Sr₃Mg [Pm3̄m] / r²SCAN / formation energy 0.05 eV per atom
Cs₃AlP₂ [Ibam] / r2SCAN+rVV10 / formation energy -0.62 eV per atom
CaHgSn [P6₃mc] / r2SCAN+rVV10 / formation energy -0.63 eV per atom
TiSi2 [I4/mmm] / r²SCAN / formation energy -0.32 eV per atom [lab value: TiSi2 (Fddd): formation enthalpy = -171 kJ/mol (solute-solvent drop calorimetry)]
RbCl3 [I4/mcm] / r2SCAN+rVV10 / formation energy -1.27 eV per atom
Cs₂Ni₃S₄ [Fmmm] / r²SCAN / formation energy -0.90 eV per atom
LiZrTe₂ [P6₃/mmc] / r²SCAN / formation energy -1.13 eV per atom
LiTiO₂ [Fddd] / r2SCAN+U / formation energy -2.85 eV per atom
Na₅SbS₄Br₂ [Amm2] / GGA-PBEsol / formation energy -1.01 eV per atom
ScNi₂In [Fm3̄m] / r²SCAN / formation energy -0.46 eV per atom
TaSb [P-6m2] / r²SCAN / formation energy 0.02 eV per atom
MgPd₆BBi [P4/nmm] / r²SCAN / formation energy -0.41 eV per atom
Li₃BrF₆ [Cm] / HSE / formation energy -2.12 eV per atom
LiVO3 [R3c] / r2SCAN+rVV10 / formation energy -2.55 eV per atom
CoScO₃ [R3c] / r²SCAN / formation energy -2.50 eV per atom
FrLaO₂ [R3m] / HSE / formation energy -2.51 eV per atom
Sc₃RhO₆ [R3] / r2SCAN+rVV10 / formation energy -3.12 eV per atom
KNaBe₂F₆ [Cm] / r2SCAN+rVV10 / formation energy -3.35 eV per atom
Zr₃Os [Fm3̄m] / GGA-PBE / formation energy -0.15 eV per atom
Cu3Ge4As7 [R3] / r²SCAN / formation energy -0.04 eV per atom
gallium monoxide [Cmc2₁] / r2SCAN+rVV10 / formation energy -1.77 eV per atom
NaIrPbH6 [P3m1] / r²SCAN / formation energy -0.17 eV per atom
Zn2InSi2As5 [C2221] / r2SCAN+rVV10 / formation energy -0.27 eV per atom
K₂LiAlP₂ [Ibam] / r2SCAN+rVV10 / formation energy -0.80 eV per atom
BeCdSiP4 [I-4] / r2SCAN+rVV10 / formation energy -0.15 eV per atom
Y2NbRu3 [Cmmm] / GGA-PBEsol / formation energy -0.29 eV per atom
KRa₃F₆ [R3̄m] / r²SCAN / formation energy -3.62 eV per atom
LuFeB₂ [Pnma] / r²SCAN / formation energy -0.50 eV per atom
diselenium dichloride [Pbcn] / r2SCAN+D4 / formation energy -0.28 eV per atom
NbBO4 [I41/amd] / r²SCAN / formation energy -2.80 eV per atom
half-Heusler LiAlSi / r²SCAN / formation energy -0.25 eV per atom
(H₃O)GeCl₃ [R3] / r2SCAN+D4 / formation energy -0.92 eV per atom